With DFT (r2SCAN), we obtain for rhombohedral metaboric acid in R-3m a volume per atom of 5.5 Å³/atom. When HBO2 (P21/c) is measured, the volume is 8.79 Å³/atom (183 K, diffraction).